Calculated properties

When SrCd2P2 (P-3m1) is measured, the band gap is 1.29 eV (a direct gap, at 298 K, by photoluminescence, on a powder). Within DSH, SrCd2P2 [P-3m1] (on the lattice of CaCd2P2) is found to have a theoretical energy band gap of 1.64 eV.

Within WC, tetragonal ScPd2Si2 [No. 139] is found to have a theoretical energy band gap of 0.00 eV.

Within DD-r2SCANH, orthorhombic zirconium germanate [No. 65] ((010)-plane biaxial strain: +0.8%) is found to have a theoretical energy band gap of 3.71 eV.

NbMoSe3Te [P3m1] (-3% biaxial strain in the (0001) plane) was studied in r2SCAN+D3(BJ), where its theoretical energy band gap equals 0.00 eV.

hexagonal caesium dichloroiodide [No. 194] (same cell size and shape as RbICl2) was studied in r2SCANh+SOC, where its theoretical energy band gap equals 3.10 eV.

Within LDA (VWN), tetragonal Li2ZnSiTe4 [No. 121] is found to have a theoretical energy band gap of 0.87 eV.

monoclinic Bi2Se2IBr [No. 6] was studied in HSE06+D3(BJ), where its theoretical energy band gap equals 1.80 eV.

Within r2SCAN meta-GGA, monoclinic Ca2Sn3O8 [No. 12] (ε_[010] = +1%, uniaxial) is found to have a theoretical energy band gap of 3.24 eV.

Within WC, trigonal CoCu2In2 [No. 156] is found to have a theoretical energy band gap of 0.00 eV.

Within DFT (PBEsol), Al4GeHfO10 [Amm2] (at 5 GPa) is found to have a theoretical energy band gap of 4.08 eV.

orthorhombic HfPbGe2O8 [No. 47] was studied in evGW0@r2SCAN, where its theoretical energy band gap equals 1.97 eV.

In experiments on unstrained B (phase not stated), the band gap is 1.5 eV (300 K). α-rhombohedral boron ((0001)-plane biaxial strain: -1.2%) was studied in r2SCAN+D4, where its theoretical energy band gap equals 1.38 eV.

hydrogen bromide phase III (external pressure of 1 GPa) was studied in HSE06+D3, where its theoretical energy band gap equals 5.99 eV.

Within HSEsol, tetragonal Fe2RuCd3 [No. 123] (remark: doubtful: the cell isn't fully relaxed) is found to have a theoretical energy band gap of 0.00 eV.

tetragonal CoNiAg [No. 107] was studied in GAM, where its theoretical energy band gap equals 0.00 eV.

trigonal Pb5CdS5Se [No. 156] ([0001] axis strained by +2%, remaining dimensions unchanged) was studied in DFT (PBEsol), where its theoretical energy band gap equals 0.33 eV.

Within DD-r2SCANH, ScAl3N4 [Amm2] (-2.4% uniaxial strain along [010]) is found to have a theoretical energy band gap of 4.69 eV.

orthorhombic Be2HgSSe2 [No. 36] was studied in evGW@r2SCAN, where its theoretical energy band gap equals 3.43 eV.

Within AM05, tetragonal RhCo5 [No. 123] (same cell size and shape as RhCu5) is found to have a theoretical energy band gap of 0.00 eV.

trigonal CsZnScF6 [No. 149] was studied in r2SCAN meta-GGA, where its theoretical energy band gap equals 6.29 eV.

Within BEEF-vdW, monoclinic HfTiRuPtSb2 [No. 9] (ε_[010] = +2.4%, uniaxial) is found to have a theoretical energy band gap of 0.84 eV.

CaLaRh2 [Fm-3m] was studied in r2SCAN meta-GGA, where its theoretical energy band gap equals 0.00 eV.

triclinic BaCa8AsP5 [No. 1] was studied in r2SCAN meta-GGA, where its theoretical energy band gap equals 1.84 eV.

trigonal VMoP2 [No. 164] was studied in HSE06 hybrid DFT, where its theoretical energy band gap equals 0.00 eV.